We ran r2SCAN+rVV10 on ordered Cs0.5Na0.5Si(001) surface (space group #142) and found that its ionization potential (semilocal DFT) is 2.10 eV and its semilocal electron affinity χ = E_vac − E_C is 0.96 eV.
We ran r²SCAN on cubic perovskite BaRuO3 and found that its E_form is -2.02 eV per atom.
We ran r2SCAN+rVV10 on CsRbInAlSe4 (space group P4/nbm) and found that its compression modulus is 26 GPa.
When CuMg23Cd7GaO32 (space group #8) is calculated with r2SCANh, the calculated band gap with SOC is 1.66 eV, the ρ is 4.08 g/cm^3 and the formation energy ΔE_cp relative to the most competing phases is 119 meV atom⁻¹.
When NiAs-type BaO (space group #194) is calculated with r2SCAN, averaged at 300 K, over all directions, the mean hole effective mass m_h* is 1.67 m_e.
We ran r²SCAN on ordered Mg0.75Zn0.25O (space group #217) and found that its ρ is 4.47 g/cm^3, its formation energy ΔE_cp relative to the most competing phases is 24 meV atom⁻¹ and its E_coh is 4.86 eV per atom.
We ran r²SCAN on Li11Zr24N36 (space group #47) and found that its mean atomic volume is 11.9 Å³/atom.
When GeSi (space group P-6m2) is calculated with HSE, the calculated smallest direct gap is 0.90 eV and the calculated band gap with SOC is 0.58 eV. In experiments on Si0.5Ge0.5 (alloy, amorphous), the optical gap is 1.45 eV (film, hydrogenated a-Si,Ge:H, about 50 at.% Ge, glow discharge, Tauc plot).
We ran HSE on Ba2P2Se6 (space group #14) and found that its calculated bandgap is 3.17 eV.
We ran r2SCAN+rVV10 on Sr4MgSiTe2Se (space group P63/mmc) and found that its calculated smallest direct gap is 1.49 eV.
We ran GGA-PBEsol on TlCu2Te2 (space group #139) and found that its mean atomic volume is 23.5 Å³/atom.
When Fe7AuB7 (space group #63) is calculated with r²SCAN (remark: the magnetic order is undecided), the site magnetic moment (max.) is 2.06 μ_B, the saturation magnetization is 1.21 T, the magnitude of the spin polarisation P at the Fermi energy is 42 % and the energetic preference for ferromagnetism over the lowest-lying alternative ordering is 5 meV per magnetic atom.
We ran r²SCAN on ThHfZrN4(130) surface (space group #36) and found that its specific surface energy is 1.31 J/m².
When PbBiTe3 (space group R3m) is calculated with r2SCAN+rVV10, the E_form is -0.24 eV per atom.
When LaMgGe (space group #129) is calculated with r²SCAN, the shear elastic modulus is 43 GPa and the tensile modulus is 104 GPa.
When LiTa7O12 (space group #162) is calculated with r²SCAN, the ρ is 10.54 g/cm^3, the formation energy ΔE_cp relative to the most competing phases is 132 meV atom⁻¹ and the E_coh is 7.12 eV per atom.
When Li6InN3 (space group #2) is calculated with r2SCANh, the net spin moment is 0.00 Bohr magnetons per atom.
We ran r2SCAN+U on Cr2TiO5 (space group Cmcm) and found that its E_form is -2.68 eV per atom.
When Cr4ZrN5 (space group #166) is calculated with r²SCAN, the E_form is -1.02 eV per atom.
When La5ThAlGe5(001) surface (space group #11) is calculated with RPBE, the RPBE adsorption energy of N is -1.34 eV.
We ran r²SCAN on Rb2Mg2W3O12 (space group P213) and found that its mean atomic volume is 16.7 Å³/atom. As measured, Rb2Mg2W3O12 (P213) has a volume of 16.42 Å³/atom (296 K, diffraction).
When Mg2PdO4 (space group P4122) is calculated with r2SCAN+rVV10, the ρ is 4.81 g/cm^3, the formation energy ΔE_cp relative to the most competing phases is -12 meV atom⁻¹ and the E_coh is 4.78 eV per atom.
When CaLaYO4 (space group #62) is calculated with r²SCAN, the mean atomic volume is 14.6 Å³/atom.
We ran HSEsol on Mg24In2Te13Se13 (space group #146) and found that its E_form is -1.11 eV per atom.
When La3MoO6 (space group #148) is calculated with r2SCAN+U+rVV10 (remark: the magnetic order is undecided), the net spin moment is 0.00 Bohr magnetons per atom.
When Rb2LiAlAs2 (space group #115) is calculated with HSE06+D3, the calculated bandgap is 1.27 eV.
When Zr3SnC (space group #221) is calculated with a learned potential, on slabs that it relaxed and DFT didn't, the weighted surface energy ⟨γ⟩ from the Wulff construction (slabs optimised with an ML potential, not with DFT) is 1.83 J/m², the surface area share of the dominant form in the equilibrium morphology (slabs relaxed by ML potential, not DFT) is 50 %, the equilibrium crystal shape (ECS) flatness (slabs relaxed by ML potential, not DFT) is 1, the Wulff shape elongation (MLIP-relaxed slabs, no DFT relaxation) is 1 and the equilibrium morphology sphericity (slabs optimised by ML potential, not by DFT) is 0.95.
When Pt2Ta4N3 (space group P63/mmc) is calculated with GGA-PBEsol, the mean atomic volume is 12.4 Å³/atom.
When Bi3O2S2I (space group #104) is calculated with r2SCAN+D4, the E_form is -0.89 eV per atom.
When KTl3In4Te8 (space group P422) is calculated with r2SCAN+rVV10, the compression modulus is 26 GPa.
When LiAgZn4Al2O8 (space group #14) is calculated with r²SCAN, the compression modulus is 127 GPa.
We ran r²SCAN on RuB2 (space group C2/m) and found that its calculated bandgap is 0.00 eV. When RuB2 (orthorhombic layered, puckered boron honeycomb, Pmmn) is measured, the band gap is 0 eV (metallic, no gap).